DFT results

[PBEsol+SOC] ZrFe4Au (F-43m): net spin moment = 1.36 μB/atom
[r²SCAN+rVV10] Ni2Li (P-3m1, no. 164) (remark: doubtful): net spin moment = 0.38 μB/atom
[MVS] CoCu2In2 (P3m1, no. 156), at 16 GPa: net spin moment = 0.23 μB/atom
[OFR2] FePt2Ni (P4/mmm), -2.25% uniaxial strain along [001], other dimensions held: net spin moment = 1.19 μB/atom
[DFT (PBEsol)] Zn5NiO6 (C2/m, no. 12), strained +1.5% in shear between [100] and [010]: net spin moment = 0.17 μB/atom
[PBEsol+SOC] cubic perovskite barium ruthenate (Pm-3m, no. 221) (remark: doubtful): net spin moment = 0.22 μB/atom [experimental value: saturation moment per atom 0.16 μB (3C cubic perovskite)]
[WC] MnCu (P4/mmm, no. 123), at the lattice parameters of MnPd: net spin moment = 0.00 μB/atom
[r2SCAN meta-GGA] VMn3In2C2 (P3m1): net spin moment = 0.99 μB/atom